Compound & Symmetry & Case & Functional & Remark & Result & measured \\
\hline
Y$_{4}$C$_{4}$Te(11-1) & P-1 & - & r2SCAN+rVV10 & - & specific surface energy 0.77 J m⁻² & - \\
CaAlCrO4 & P-1 & (010) surface & DFT (r2SCAN) & - & ionisation energy 4.13 eV & - \\
FeNi2Rh3 & Cmmm & - & DFT (r2SCAN) & - & calculated energy gap 0.00 eV & - \\
Ca$_{25}$NiS$_{24}$ & Immm & neutral V$_{\mathrm{S}}$ center & DFT (r2SCAN) & - & vacancy-induced change in total magnetic moment 0.00 μB & - \\
MnPd$_{5}$Cd$_{2}$ & C2/m & - & DFT (r2SCAN) & - & modulus of elasticity in shear 45 GPa; tensile modulus 122 GPa & - \\
CaHf$_{2}$TiRu$_{4}$ & R-3m & - & DFT (r2SCAN) & - & net magnetic moment μ 0.00 μ_B/atom & - \\
TlBaBiTeO6 & P4/nmm & - & DFT (r2SCAN) & - & mass density 8.33 g/cm³; cohesive energy per atom 4.19 eV/atom & - \\
Mn$_{5}$Ir$_{4}$B$_{24}$ & P2/m & - & DFT (r2SCAN) & - & V/N 8.1 A^3/atom & - \\
lanthanum sesquiselenide & R-3c & - & hybrid DFT (HSE06) & - & net magnetic moment μ 0.00 μ_B/atom & - \\
Ba$_{3}$CoO$_{5}$(111) & P4/ncc & - & r2SCAN+rVV10 & - & specific surface energy 0.94 J m⁻² & - \\
NaMgSb & P4/nmm & - & r2SCAN+rVV10 & - & formation energy from the elements -0.64 eV/atom & - \\
Ti$_{4}$Os$_{5}$Ge(100) & P2$_{1}$/m & - & DFT (r2SCAN) & - & specific surface energy 3.12 J m⁻² & - \\
YRu6As4 & P-6m2 & - & DFT (r2SCAN) & - & degree of elongation of the equilibrium particle shape 1; flatness of the equilibrium crystal habit 1.05; area-averaged γ of the equilibrium crystal shape (ECS) 1.83 J m⁻²; formation energy ΔE$_{f}$ for a 5 nm crystallite -0.279 eV/atom; Wulff shape sphericity Ψ 0.97 & - \\
La$_{2}$HgTiO$_{6}$ & P2$_{1}$/c & - & DFT (r2SCAN) & - & mass density 7.47 g/cm³; formation energy with respect to competing phases 72 meV/atom; cohesive energy per atom 5.96 eV/atom & - \\
K$_{5}$Mo$_{4}$SbO$_{16}$ & P-1 & - & DFT (r2SCAN) & - & formation energy from the elements -2.17 eV/atom & - \\
RbZr$_{2}$N$_{3}$ & P-3m1 & - & DFT (r2SCAN) & - & mass density 5.78 g/cm³; formation energy with respect to competing phases -77 meV/atom; cohesive energy per atom 5.91 eV/atom & - \\
ScMgFe2Ir4 & P4/mmm & - & DFT (r2SCAN) & - & mass density 13.59 g/cm³; formation energy with respect to competing phases 43 meV/atom; cohesive energy per atom 5.89 eV/atom; DOS at the Fermi level 0.20 per eV per atom & - \\
Y$_{5}$Rh$_{2}$Pd$_{13}$ & P4/mmm & - & DFT (r2SCAN) & - & net magnetic moment μ 0.00 μ_B/atom & - \\
Ti$_{6}$TaPd$_{9}$ & P4/mmm & - & DFT (r2SCAN) & - & mass density 9.50 g/cm³; formation energy with respect to competing phases 23 meV/atom; cohesive energy per atom 5.11 eV/atom; DOS at the Fermi level 0.76 per eV per atom & - \\
Ba8Sr8Ca7GdMo8O47N & P1 & - & hybrid DFT (HSE06) & - & calculated energy gap 3.22 eV & - \\
Sc2GeC & P63/mmc & - & DFT (r2SCAN) & - & net magnetic moment μ 0.00 μ_B/atom & - \\
Ag$_{2}$Mg$_{7}$SnTe$_{10}$(11-1) & P2 & - & r2SCAN+rVV10 & may be polar & specific surface energy 0.48 J m⁻² & - \\
Ni3Pt2 & P4mm & (001) surface, slab: large & DFT (r2SCAN) & - & *H$_{2}$O adsorption energy ΔE from r2SCAN -0.46 eV; *NH$_{3}$ adsorption energy ΔE from r2SCAN -0.92 eV; ΔE$_{ad}$(H$_{2}$O) − ΔE$_{ad}$(NH$_{3}$) from DFT with r²SCAN 0.46 eV & - \\
SrSi7P10 & P1 & - & hybrid DFT (HSE06) & - & calculated energy gap 1.36 eV & - \\
Ba$_{5}$Hf$_{12}$N$_{18}$ & P-31m & - & DFT (LDA) & - & calculated energy gap 0.00 eV & - \\
CaRhGe$_{3}$ & Pm-3n & - & DFT (r2SCAN) & - & formation energy from the elements -0.57 eV/atom & - \\
Cs$_{2}$La$_{2}$ThTi$_{2}$O$_{10}$ & I4/mmm & - & DFT (r2SCAN) & - & formation energy from the elements -3.34 eV/atom & - \\
Nb$_{4}$O$_{5}$(130) & I4/m & - & DFT (r2SCAN) & - & specific surface energy 0.84 J m⁻² & - \\
lithium tellurate & Pbcn & - & r2SCAN+rVV10 & - & V/N 10.1 A^3/atom & Li2TeO4 (P4122): volume 10.82 Å³/atom (diffraction) \\
Ba$_{8}$As$_{2}$Se$_{5}$ & I4/mmm & - & HSE06+D3 & - & calculated energy gap 0.00 eV & - \\
Si$_{3}$Te$_{2}$O$_{12}$(10-14) & R-3 & - & DFT (r2SCAN) & - & specific surface energy 1.22 J m⁻² & - \\
BaMg$_{2}$Pd & Cmcm & - & DFT (r2SCAN) & - & bulk modulus 33 GPa & - \\